Calculated properties

Crystal & Space group & Case & Theory & Volume [Å³/atom] & experimental value \\
\hline
B₂PSb & P3m1, no. 156 & - & PBEsol & 15 & - \\
Cs₂BaTe₂ & Ibam, no. 72 & - & r2SCAN & 58 & - \\
AgZnGaSe₃ & Cm, no. 8 & +1% uniaxial strain along [010] & PBEsol & 24 & - \\
PbMg4S3Se2 & I4mm & - & PBEsol & 21 & - \\
SiGe & Pmma, no. 51 & - & r2SCAN & 21 & - \\
BaBF5 & Pmn21 & +0.5% biaxial strain in the (001) plane & HSE06 & 14 & - \\
GaBr₂I & C2/m, no. 12 & - & vdW-DF & 34 & - \\
Co₂Pt₂Ni₃ & R3̄m, no. 166 & -2.4% uniaxial strain along [1-100] & r2SCAN & 12 & - \\
In₅PAs₄ & Imm2, no. 44 & - & optB88-vdW & 29 & - \\
gold (Au) & - & -1.2% uniaxial strain along [110] & LDA & 17 & unstrained Au (Fm-3m): volume = 16.96 Å³/atom (diffraction) \\
TaWMo₂Co₁₂ & P6̄m2, no. 187 & -1% biaxial strain in the (0001) plane & EAM (force field) & 12 & - \\
K₂ScAlF₄Cl₄ & I4/mmm, no. 139 & - & SG4 & 20 & - \\
CuZrF6 & I4/m & - & r2SCAN & 16 & - \\
C16H48Ge4Al2P2 & P-1 & - & r2SCAN+rVV10 & 10 & - \\
Co₄Pd₅PtNi₂ & P1, no. 1 & P1 order with 40% unlike pairs & PBEsol & 13 & - \\
MgPbZn₂Se₂S₂ & Cm, no. 8 & - & r2SCAN & 23 & - \\